* GaP₂Sb [P3m1]: PET-MAD-S 1.6 (machine-learned potential) (remark: doubtful: it relaxed to a cell whose proportions differ from the given one's by over 8%) cell volume per atom 25.8 A^3/atom
* In₃PSb₂ [I4/mmm], under 3 GPa: DFT-LDA cell volume per atom 23.7 A^3/atom
* InN₆Sc₂Y₃ [Cm]: DFT (PBEsol) cell volume per atom 13.0 A^3/atom
* TiCo [P4/nmm]: PET-OMat-S (machine-learned potential) cell volume per atom 13.4 A^3/atom
* ordered Mg₀.₅Zn₀.₅O [Ima2], +0.75% strain applied along the [010] axis: vdW-DF-C09 cell volume per atom 12.0 A^3/atom
* trigonal Te [P3₁21]: DFT (PBEsol) cell volume per atom 32.5 A^3/atom [measured: volume = 33.94 Å³/atom (diffraction)]
* ordered W₀.₈Mo₀.₂C [Cm], -1% strain applied along the [010] axis: r2SCAN meta-GGA cell volume per atom 10.4 A^3/atom
* BiFeO₃ [P4mm], +2% (001) biaxial strain: rev-vdW-DF2 cell volume per atom 13.3 A^3/atom [measured: unstrained BiFeO3 (R3c): volume = 12.46 Å³/atom (298 K, diffraction)]